Crystal; Space group; Case; Method; Remark; Result; measured
AuAsSn2O6; No. 25; -; DFT (PBE); doubtful: the gap is so narrow that the bands may be inverted; effective mass of electrons 0.56 m₀; -
sillimanite (Al2SiO5); Pnma; +1% uniaxial strain along [001]; PET-MAD-S 1.6 (machine-learned potential); -; "strain energy E_s 0.752 meV atom⁻¹; σ (uniaxial, tension positive) 2.345 GPa"; -
Al8P7As; No. 146; -; MACE-MPA-0 (machine-learned potential); -; minimum optical phonon frequency ω_min at the Γ point (imaginary modes negative) 106.6 cm-1; -
NiAuZn2Ge2; No. 160; -; DFT (PBE); -; V/N 17.4 Å3/atom; -
Mg2HgZnO4; No. 123; +1.5% biaxial strain in the (100) plane; DFT (r2SCAN); -; "electronic DOS in a window of about ±0.2 eV centered on the Fermi energy 0.070 states/eV per atom; strain energy E_s 2.062 meV atom⁻¹; mean in-plane stress σ_∥ (positive = tensile) 2.301 GPa"; -
GdYbAl2O6; P-3m1; at 2.5 GPa; DFT (PBEsol); 4f moments left out; maximum local spin moment 6.766 Bohr magnetons; -
GdCo5; P6/mmm; -; DFT (PBE); -; "unit-cell edge length a 4.930 angstrom; unit cell dimension c 3.954 angstrom; crystal density 9.018 g/cc; mean nearest-neighbor separation 2.504 angstrom; distance from cobalt to the closest atom in its first coordination shell 2.436 angstrom; d_max from Co to its first coordination shell 2.465 angstrom"; a = 4.96, c = 3.97 Å, density = 8.86 g/cm³
SnSiO4; R-3m; -; rigid-ion Morse (force field); -; C44 18.02 GPa; -
tetradymite-type Sb2SeTe2; R-3m; +0.75% uniaxial strain along [11-20]; PBE+D3(BJ); -; ⟨ε_⊥⟩ -0.255 %; -
Ni4TiPbO8; F-43m; -; DFT (LDA); not the ground state; maximum local spin moment 1.397 Bohr magnetons; -
SnSi3O8; No. 12; -1% biaxial strain in the (010) plane; HSE06@PBE; -; calculated band gap 5.60 eV; -
PbSiCl6; No. 149; -; PBEsol+SOC; -; calculated band gap 3.29 eV; -
LaInGa; No. 187; -0.75% biaxial strain in the (10-10) plane; PBE+D4; -; calculated band gap 0.00 eV; -
InGaAsBi; Pmm2; -2.4% biaxial strain in the (100) plane; DFT (PBE); -; "strain energy E_s 8.971 meV atom⁻¹; mean in-plane stress σ_∥ (positive = tensile) -1.964 GPa"; -
BiSbTe3; No. 9; at 1.5 GPa; GLLB-SC; -; calculated lowest direct bandgap 0.705 eV; -
Sn2Ge2S4TeSe3; -; ultrathin sheet; DFT (PBEsol); doubtful: the k-mesh, or the interpolation on it, may be too coarse; distance from germanium to the closest atom in its first coordination shell 2.473 angstrom; -
NbW2CN2; No. 5; +1.5% shear strain between [100] and [010]; DFT (PBEsol); -; "mean nearest-neighbor separation 2.173 angstrom; distance from carbon to the closest atom in its first coordination shell 2.168 angstrom; d_max from C to its first coordination shell 2.208 angstrom"; -
RuWO5; No. 107; at 6 GPa; DFT (PBEsol); -; V/N 15.9 Å3/atom; -
TaSbCl; No. 156; -; vdW-DF-cx; -; "electronic DOS in a window of about ±0.2 eV centered on the Fermi energy 0.429 states/eV per atom; average electron speed at the Fermi level 5.291 10⁵ m/s"; -
MoPtNi; Imm2; +2% uniaxial strain along [001]; DFT (PBEsol); -; V/N 13.6 Å3/atom; -
GdGa2AlO6; No. 8; -; DFT (PBEsol); -; magnetic moment per atom 0.70 Bohr magnetons per atom; -
Pt4GeSi3; No. 6; -3.6% biaxial strain in the (100) plane; SevenNet-l3i5 (machine-learned potential); -; "strain energy E_s 16.57 meV atom⁻¹; mean in-plane stress σ_∥ (positive = tensile) -3.921 GPa"; -
TaNb3O8; No. 65; +2% biaxial strain in the (001) plane; SevenNet-l3i5 (machine-learned potential); -; "strain energy E_s 9.142 meV atom⁻¹; mean in-plane stress σ_∥ (positive = tensile) 6.040 GPa"; -
V2SiN; No. 123; -; DFT (PBE); not the ground state; "crystal density 5.036 g/cc; mean nearest-neighbor separation 2.266 angstrom; unit-cell edge length a 3.204 angstrom; unit cell dimension c 4.623 angstrom; mean bond length between the V site and its 6 nearest neighbours 2.281 angstrom"; -